Task: estimate the DFT-LDA result for Y3Cu9Al2 (space group C2/m).
Answer: DOS within ~0.4 eV of EF 0.520 states/eV per atom

Task: estimate the r²SCAN+SOC result for a Rh3In4(0001) slab (space group R-3m) (14.5-Å-thick slab) (remark: doubtful).
Answer: vacuum work function 4.37 eV

Q: What does HSEsol give for an IrRhCo2(100) slab (space group I-4m2) (5.4-Å-thick slab)?
A: The vacuum work function is 4.70 eV.

Experiment gives CaGeO3 (P-1) a formation enthalpy of -1280 kJ/mol (298 K, thermochemical tables).
Task: estimate the r2SCAN meta-GGA result for CaGeO3 perovskite (space group Pnma).
Answer: formation energy per atom -2.47 eV atom⁻¹

Task: estimate the HSE06 hybrid DFT result for a neutral La-on-Pd antisite (site 3 of 3) in Ca3La3Pd4 (space group C2) (30-atom cell, from the pure elements) (remark: doubtful: it includes the strain energy of another functional's geometry).
Answer: E_f 3.35 eV

Q: What does DFT (PBEsol) give for an aluminium niobate(110) slab (space group I41md) (9.1-Å-thick slab)?
A: The electron affinity is 5.20 eV.

Q: What does HSE06 hybrid DFT give for a Fe3Co2Ni(110) slab (space group P4mm) (6.9-Å-thick slab)?
A: The calculated bandgap is 0.00 eV.

Q: What does PET-OMAD-S (machine-learned potential) give for TiNbMo4Ru2 (space group R-3m)?
A: The formation energy per atom is 0.01 eV atom⁻¹.

Q: What does r2SCAN meta-GGA give for a Mn_Mg^0 center in Mg3MnN3 (space group P3) (42-atom supercell, elemental reference states) (remark: doubtful: it includes the strain energy of another functional's geometry)?
A: The E_f is 0.79 eV.

Q: What does rMS-RPBEl give for the (010) surface of HfTi2SiO8 (space group Cmm2) (9.7 Å film)?
A: The electron affinity is 5.27 eV.

Task: estimate the r²SCAN-L result for a sheet of NbSn2S6.
Answer: DOS within ~0.4 eV of EF 0.242 states/eV per atom

Task: estimate the DFT (PBEsol) result for a Vac_Cu^0 center (6-fold site) in AuCu2 (space group P63/mmc) (supercell of 36 atoms).
Answer: DOS within ~0.4 eV of EF 0.322 states/eV per atom

Q: What does DFT (PBEsol) give for VPdS2 (space group P-6m2)?
A: The C13 is 74.88 GPa, the C33 is 504.7 GPa, the C44 is 33.95 GPa, the Poisson's ratio from the Hill-averaged bulk and shear moduli is 0.298, the vL (polycrystal) is 5.917 km s⁻¹ and the transverse sound velocity vt of the polycrystalline aggregate is 3.171 km s⁻¹.

Task: estimate the DFT (PBEsol) result for a C_Br^0 center in Ba2CN2BrI (space group Cm) (supercell of 28 atoms) (remark: doubtful: it relaxed to a cell whose proportions differ from the given one's by over 8%).
Answer: net spin magnetic moment per cell 3 Bohr magnetons and max. atomic spin moment ms 2.309 Bohr magnetons

Task: estimate the PET-MAD-S 1.6 (machine-learned potential) result for Ti3Si5C8 (space group R3m) (remark: doubtful: the cell is unstable against strain in DFT).
Answer: C44 77.96 GPa and Poisson's ratio from the Hill-averaged bulk and shear moduli 0.246

Task: estimate the r²SCAN+SOC result for a Ga_Al center in Ni2Cu3Al3 (space group P-62m) (substitution level 1/9).
Answer: DOS within ~0.4 eV of EF 0.292 states/eV per atom